{"compound": "Al₂InBN₄", "space_group": "P-42m, #111", "system": "+1.2% [001] uniaxial strain", "method": "r2SCAN meta-GGA", "remark": "without LO-TO splitting", "top optical phonon [cm-1]": 759}
{"compound": "Sn₄NiPd", "space_group": "P4/mmm, #123", "system": "pressure: 4 GPa", "method": "PET-OMat-S (machine-learned potential)", "remark": "without LO-TO splitting", "top optical phonon [cm-1]": 177}
{"compound": "InAu₃Zr₄", "space_group": "P4/mmm, #123", "method": "DFT (PBEsol)", "remark": "without LO-TO splitting", "top optical phonon [cm-1]": 212}
{"compound": "MgAuIn", "space_group": "F-43m", "method": "DFT (PBEsol)", "remark": "without LO-TO splitting", "top optical phonon [cm-1]": 210}
{"compound": "CuBiSeO", "space_group": "P4/nmm, #129", "system": "pressure: 3 GPa", "method": "r2SCAN meta-GGA", "remark": "without LO-TO splitting", "top optical phonon [cm-1]": 434}
{"compound": "VGaO₄", "space_group": "Cmcm, #63", "method": "DFT-LDA", "remark": "without LO-TO splitting", "top optical phonon [cm-1]": 968}
{"compound": "BaVF6", "space_group": "R-3m", "method": "DFT (PBEsol)", "remark": "without LO-TO splitting", "top optical phonon [cm-1]": 607}
{"compound": "MgK₂SiS₄", "space_group": "I-42m, #121", "method": "DFT (PBEsol)", "remark": "without LO-TO splitting", "top optical phonon [cm-1]": 504}
{"compound": "Pd₂VTiSi₄", "space_group": "P4/mmm, #123", "method": "HSE06 hybrid DFT", "remark": "without LO-TO splitting", "top optical phonon [cm-1]": 359}
{"compound": "Ni₂Mo", "space_group": "Cmcm, #63", "method": "HSE06 hybrid DFT", "remark": "without LO-TO splitting", "top optical phonon [cm-1]": 291}
{"compound": "AlZn₂Mo", "space_group": "P4/mmm, #123", "system": "[100]–[001] shear strain: +4.5%", "method": "PET-OMAD-S (machine-learned potential)", "remark": "without LO-TO splitting", "top optical phonon [cm-1]": 342}
{"compound": "PtNi3Si2", "space_group": "P4mm", "method": "DFT (PBEsol)", "remark": "without LO-TO splitting", "top optical phonon [cm-1]": 486}
{"compound": "ZnInY₄", "space_group": "P4/mmm, #123", "method": "WC", "remark": "without LO-TO splitting", "top optical phonon [cm-1]": 159}
{"compound": "pyrite-type PtN₂", "system": "biaxial ε∥ = +2.4%, (001) plane", "method": "DFT (PBEsol)", "remark": "without LO-TO splitting", "top optical phonon [cm-1]": 880, "experimental value": "unstrained PtN2 (Pa-3): highest zone-centre phonon 891 cm⁻¹ (Raman)"}
{"compound": "ordered Ga₀.₈Al₀.₂Sb", "space_group": "I-4, #82", "method": "DFT (PBEsol)", "remark": "without LO-TO splitting", "top optical phonon [cm-1]": 301}
{"compound": "Al₂Ni₄ZrHf", "space_group": "P-6m2, #187", "method": "PET-OMat-S (machine-learned potential)", "remark": "without LO-TO splitting", "top optical phonon [cm-1]": 351}
{"compound": "RuLaSr", "space_group": "Cmcm, #63", "method": "HSE06 hybrid DFT", "remark": "without LO-TO splitting", "top optical phonon [cm-1]": 128}
{"compound": "Al₂LaSi₂", "space_group": "P-3m1, #164", "system": "biaxial ε∥ = +1%, (0001) plane", "method": "HISS", "remark": "without LO-TO splitting", "top optical phonon [cm-1]": 375}
{"compound": "Cu2CdSnSSe3", "space_group": "Cm", "system": "+3% uniaxial strain along [010]", "method": "r2SCAN meta-GGA", "remark": "without LO-TO splitting", "top optical phonon [cm-1]": 310}
{"compound": "Cd₂BeS₃", "space_group": "I-4m2, #119", "method": "r2SCAN meta-GGA", "remark": "without LO-TO splitting", "top optical phonon [cm-1]": 521}
{"compound": "AlNaH₄", "space_group": "Cmcm, #63", "method": "GAM", "remark": "without LO-TO splitting", "top optical phonon [cm-1]": 1821, "experimental value": "AlNaH4 (I41/a): highest zone-centre phonon 1762 cm⁻¹ (Raman)"}
{"compound": "Ga₂InSc₃N₆", "space_group": "P3m1, #156", "method": "PET-OMAD-S (machine-learned potential)", "remark": "without LO-TO splitting", "top optical phonon [cm-1]": 651}
{"compound": "ordered Sc₂In₀.₅Al₀.₅", "space_group": "P-6m2, #187", "system": "[0001]–[1-100] shear strain: +4.5%", "method": "r2SCAN meta-GGA", "remark": "without LO-TO splitting", "top optical phonon [cm-1]": 287}
{"compound": "Zn₂GeSiP₄", "space_group": "I-4, #82", "method": "DFT (PBEsol)", "remark": "without LO-TO splitting", "top optical phonon [cm-1]": 468}